Al2TaNbO8 [Pnc2], neutral Al vacancy (site 2 of 2), 48-atom cell, from the pure elements; DFT (PBE); defect formation enthalpy ΔHf 11.47 eV
rock-salt HfC [Fm-3m], (110) surface, 6.6 Å film; DFT (PBE); average nearest-neighbor distance 2.170 Å; vertical distance between the film's topmost and bottommost nuclei 4.710 Å; minimum interatomic distance 2.159 Å
4H-tin disulfide, free-standing 2D crystal, layer count 4; PET-MAD-S 1.6+D3(BJ) (machine-learned potential); energy of cleavage 0.31 J/m2
reidite (zirconium silicate) [I4_1/a, No. 88], (001)-oriented surface, 7.8-Å-thick slab; DFT (PBEsol); electron affinity χ 3.28 eV
Ag9Ga2Sn [P-3m1]; DFT (r2SCAN); theoretical density 9.660 g/cm^3; average nearest-neighbor distance 2.874 Å; unit-cell parameter a 5.869 Å; unit-cell edge length c 7.082 Å; average distance d_avg from Ga to the 12 nearest atoms 2.908 Å; average distance d_avg from Sn to the 12 nearest atoms 2.945 Å
C [Fmmm], sheet, 2 layers; r2SCAN+rVV10; work function φ 4.25 eV; vs observed: C (graphene monolayer, P63/mmc): work function 4.4 eV (monolayer, UPS)
In6PAs5 [Cm], neutral In vacancy (site 5 of 6), 36-atom cell, from the pure elements; PET-MAD-S 1.6 (machine-learned potential); defect formation enthalpy ΔHf 3.95 eV
Ag1 Bi2 Ir1 Lu2 [R3m, No. 160], neutral Lu-on-Ir antisite defect (Lu_Ir), supercell size: 24 atoms, reference: pure elements; PET-OMat-S (machine-learned potential); defect formation enthalpy ΔHf 3.68 eV
Cd2ZnSeTe2 [Imm2], (010) surface, 8.8 Å film; DFT (r2SCAN); electron affinity χ 3.93 eV
NbS2 [P63/mmc], sheet, 5 layers; PBE+D3(BJ); D(E) averaged from about 0.2 eV below to about 0.2 eV above EF 0.853 states/eV per atom
Cd1 Hg1 S4 Zn2 [P3m1, No. 156], Al dopant on a Zn site (Al_Zn) (site 2 of 2), 1 in every 8 substituted; DFT (r2SCAN); calculated largest spacing between adjacent energy levels near the Fermi level 0.936 eV; calculated HOMO-LUMO gap 0.000 eV
sodium disulfide [Cmcm, No. 63], with +1.5% equibiaxial strain applied parallel to (11-20); DFT (PBEsol); unit-cell parameter a 4.417 Å; unit cell dimension b 7.834 Å; unit-cell edge length c 10.19 Å
tetragonal silicon disulfide [I-42d, No. 122], (110)-oriented surface, 10.0-Å-thick slab; HSE06@PBE; calculated band gap 3.58 eV
Heusler Co2MnSi [Fm-3m, No. 225]; DFT (PBEsol); magnetic moment per atom 1.25 μB/atom; vs observed: saturation moment per atom 1.268 μB (L2_1 full Heusler, 4 K, neutron diffraction)
SnCu, (10-10) film, about 7 Å thick, with Au for the outermost Sn; DFT (PBEsol); average nearest-neighbor distance 2.513 Å; distance between the outermost atomic planes 4.843 Å; nearest-neighbour separation between a substitutional atom and the host film 2.525 Å
Hf1 Se1 Te1 [P3m1, No. 156], free-standing 2D crystal, layer count 2; PBE+D3(BJ); average nearest-neighbor distance 2.735 Å; distance between the outermost atomic planes 9.768 Å; mean layer spacing 6.395 Å